DFT results

PET-OMat-S+D3(BJ) (machine-learned potential) run on Cd2SeTe [R3m], +2.4% isotropic strain within the (0001) plane (remark: without LO-TO splitting) finished: top zone-centre optical mode = 171 1/cm
r2SCAN+D3(BJ)+SOC run on HfZrO4 [P-4m2] (remark: without LO-TO splitting) finished: top zone-centre optical mode = 665 1/cm
PET-MAD-S 1.6 (machine-learned potential) run on delta-titanium hydride [Fm-3m], +2.4% [111] uniaxial strain (remark: without LO-TO splitting) finished: top zone-centre optical mode = 1330 1/cm
PET-MAD-S 1.6 (machine-learned potential) run on Sc2InN3 [I4/mmm] (remark: without LO-TO splitting) finished: top zone-centre optical mode = 581 1/cm
PET-OMat-S (machine-learned potential) run on MnAuNiIn [F-43m] (remark: without LO-TO splitting) finished: top zone-centre optical mode = 164 1/cm
DFT-r2SCAN run on InGa2Al3N6 [Pm] (remark: without LO-TO splitting) finished: top zone-centre optical mode = 770 1/cm
PET-MAD-S 1.6 (machine-learned potential) run on Na2WSe4 [Fd-3m] (remark: without LO-TO splitting) finished: top zone-centre optical mode = 310 1/cm
DFT-PBEsol run on ScZrTaV [Pmm2] (remark: without LO-TO splitting) finished: top zone-centre optical mode = 262 1/cm
DFT (LDA) run on germanium selenide, two-dimensional crystal, under an in-plane biaxial strain of -1.5% (remark: without LO-TO splitting) finished: top zone-centre optical mode = 232 1/cm
SevenNet-0 (machine-learned potential) run on GeSSe, two-dimensional crystal (remark: without LO-TO splitting) finished: top zone-centre optical mode = 311 1/cm
SevenNet-l3i5 (machine-learned potential) run on Th5Sn3 [P63/mcm] (remark: without LO-TO splitting) finished: top zone-centre optical mode = 132 1/cm
DFT-PBEsol run on In4P2AsSb [P-4m2], at 8 GPa (remark: without LO-TO splitting) finished: top zone-centre optical mode = 342 1/cm
DFT-r2SCAN run on pyrite-type RuS2 [Pa-3] (remark: without LO-TO splitting) finished: top zone-centre optical mode = 430 1/cm
Stillinger-Weber (force field) run on WMoS4, sheet, +2% biaxial strain in its plane (remark: without LO-TO splitting) finished: top zone-centre optical mode = 498 1/cm
MACE-MPA-0+D3(BJ) (machine-learned potential) run on CaMg2PBi [P3m1], +2.4% isotropic strain within the (11-20) plane (remark: without LO-TO splitting) finished: top zone-centre optical mode = 291 1/cm
MACE-MPA-0+D3(BJ) (machine-learned potential) run on MgZnCl4 [C2/m], +0.8% isotropic strain within the (100) plane (remark: without LO-TO splitting) finished: top zone-centre optical mode = 301 1/cm
MACE-MPA-0 (machine-learned potential) run on Be2SbTaAs4 [Pmm2] (remark: without LO-TO splitting) finished: top zone-centre optical mode = 468 1/cm
PET-OMat-S (machine-learned potential) run on Ba2LaLi3O7 [Pmmm] (remark: without LO-TO splitting) finished: top zone-centre optical mode = 613 1/cm
DFT-r2SCAN run on double perovskite strontium magnesium tungstate [I4/m], -1% isotropic strain within the (001) plane (remark: without LO-TO splitting) finished: top zone-centre optical mode = 861 1/cm [measured: unstrained Sr2MgWO6 (I4/m): highest zone-centre phonon = 857 cm⁻¹ (powder, Raman)]
DFT-PBE run on CoNiSi4 [P4/mmm] (remark: without LO-TO splitting) finished: top zone-centre optical mode = 413 1/cm
PET-OMat-S (machine-learned potential) run on hcp ruthenium, +1% isotropic strain within the (0001) plane (remark: without LO-TO splitting) finished: top zone-centre optical mode = 244 1/cm
DFT-PBEsol run on β-tin, +2% (001) biaxial strain, out-of-plane dimension fixed (remark: without LO-TO splitting) finished: top zone-centre optical mode = 117 1/cm [measured: unstrained Sn (beta-Sn, body-centred tetragonal, I41/amd): highest zone-centre phonon = 125.1 cm⁻¹ (300 K, Raman scattering)]
Stillinger-Weber (force field) run on CdZn3S3Se [P3m1], +4.5% (0001) biaxial strain, out-of-plane dimension fixed (remark: without LO-TO splitting) finished: top zone-centre optical mode = 413 1/cm
GFN1-xTB (tight binding) run on Al5P2As3 [R3m] (remark: without LO-TO splitting) finished: top zone-centre optical mode = 423 1/cm
MACE-MPA-0 (machine-learned potential) run on La3RuAl2O9 [P4/mmm] (remark: without LO-TO splitting) finished: top zone-centre optical mode = 756 1/cm
SevenNet-l3i5 (machine-learned potential) run on MgNi2Si [P63/mmc] (remark: without LO-TO splitting) finished: top zone-centre optical mode = 381 1/cm
DFT (LDA) run on Ti2Ga [P63/mmc], under 2.5 GPa pressure (remark: without LO-TO splitting) finished: top zone-centre optical mode = 315 1/cm
DFT-PBE run on CsAu3AsCl [P3m1] (remark: without LO-TO splitting) finished: top zone-centre optical mode = 249 1/cm
SevenNet-0 (machine-learned potential) run on HfZr2SiO8 [P-4m2] (remark: without LO-TO splitting) finished: top zone-centre optical mode = 710 1/cm
PET-OMat-S (machine-learned potential) run on Fe2CoMn [P4/mmm] (remark: without LO-TO splitting) finished: top zone-centre optical mode = 249 1/cm
PET-OMat-S (machine-learned potential) run on InFeO3 [Pm-3m] (remark: without LO-TO splitting) finished: top zone-centre optical mode = 629 1/cm
DFT-PBE run on PbZnSeTe [P3m1] (remark: without LO-TO splitting) finished: top zone-centre optical mode = 177 1/cm